Simulation summary

r2SCAN meta-GGA gives a (010)-oriented surface of monoclinic Ge2Sb2Te5 (Cm, no. 8) (6.0 Å thick layer) an electron affinity χ of 3.7 eV. DFT (PBE) gives a (100)-oriented surface of tetragonal CMo2NTi2 (I-4m2, no. 119) (4.2 Å thick layer) a surface formation energy of 1.8 J m-2. DFT (PBEsol) predicts that Sb on the Ge site in trigonal CGeSi2 (P3m1, no. 156) (on 1 of 9 sublattice sites) has a substitutional energy of 1.6 eV. DFT (PBEsol) gives zinc-blende AsGa a computed E_gap of 0.4 eV. Experimentally, AsGa (F-43m) has a band gap of 1.42 eV (zincblende, 300 K, spectroscopic ellipsometry).